| Compound | Symmetry | System | Theory | Calculated lowest direct band-gap energy E_dir [eV] | experimental value |
|---|---|---|---|---|---|
| MgGeN2 | P3m1 | (11-20) surface, film 12.8 angstroms in thickness | PBE0@PBE | 2.632 | MgGeN2 (Pna21): band gap 4.28 eV (film, optical transmittance) |
| BiSbSe3 | Pnma | - | r2SCAN | 1.219 | - |
| HfSiO4 | P21/c | (0 0 1) surface, film 10.0 angstroms in thickness | HSE06@PBE | 5.056 | - |
| Li3AlGa2O6 | C2/m | - | HSE06@PBE | 3.538 | - |
| Cd2MgSe3 | I-4m2 | (1 0 0) surface, film 10.7 angstroms in thickness | r2SCAN | 2.111 | - |
| GaAlNP | P3m1 | (11-20) surface, film 10.6 angstroms in thickness | LDA | 0.337 | - |
| YScInN3 | Imm2 | - | r²SCAN+rVV10 | 1.967 | - |
| SnPtS4 | P2/m | free-standing 2D crystal, 2L | LDA (VWN) | 1.313 | - |
| Ba2HfO4 | I4/mmm | (0 0 1) surface, film 6.8 angstroms in thickness | PBE | 2.558 | - |
| Cs2GeCl6 | - | thin film exposing the (111) face, roughly 11 Å in thickness, outermost Cs sites occupied by Cu | HSE06 | 1.232 | - |
| Pb5S4Se | C2/m | - | PBE | 0.485 | - |
| cubic diamond (C) | - | (1 1 0) surface, H-capped slab of thickness 15.1 Å | HSE06@PBE | 2.721 | bulk C (diamond, Fd-3m): smallest direct gap 7.3 eV (298 K) |
| ScPO4 | I-4 | (1 0 0) surface, film 14.3 angstroms in thickness | PBE0 | 5.130 | - |
| Janus SnSSe | - | free-standing 2D crystal, 2L | PBE+D3(BJ) | 1.184 | - |
| rutile HfO2 | - | (0 0 1) surface, film 4.8 angstroms in thickness | PBE | 2.683 | bulk HfO2 (phase not stated): smallest direct gap 5.9 eV |
| Nb2O5 | Pmmn | (0 1 0) surface, film 6.4 angstroms in thickness | HSE06@PBE | 4.749 | bulk Nb2O5 (orthorhombic T-phase, Pbam): band gap 3.42 eV (powder, UV-vis spectroscopy) |
| Cd3HgCl5Br3 | Cm | free-standing 2D crystal, 1 ML | PBEsol+D3(BJ) | 2.714 | - |
| Al2AsSb | R3m | (11-20) surface, 10.6 Å film | HSE06 | 1.677 | - |
| BaHfN2 | R3m | (11-20) surface, film 3.6 angstroms in thickness | HSE06 | 1.873 | bulk BaHfN2 (P4/nmm): smallest direct gap 2.18 eV (298 K, diffuse reflectance) |
| GaAs | - | (1 1 0) surface, film 6.1 angstroms in thickness | HSE06@PBE | 1.606 | bulk GaAs (cubic, F-43m): band gap 1.42 eV (direct) |
| zinc-blende GaN | F-43m | (110) surface, 9.5 Å film | PBE0@PBE | 3.493 | bulk GaN (zincblende, F-43m): band gap 3.3 eV (0 K, direct) |
| Si3H | - | free-standing 2D crystal, H → F in the outermost H layer | HSE06 | 2.175 | - |
| rutile GeO2 | P42/mnm | (110) surface, 12.5 Å film | HSE06@PBE | 3.249 | bulk GeO2 (rutile, P42/mnm): band gap 4.68 eV (10 K, optical absorption) |
| A-La2O3 | - | (0001) surface, film 18.1 angstroms in thickness | HSE06@PBE | 5.883 | La2O3 (C-form, Ia-3): optical gap 5.6 eV (film, onset of strong absorption, UV absorption edge) |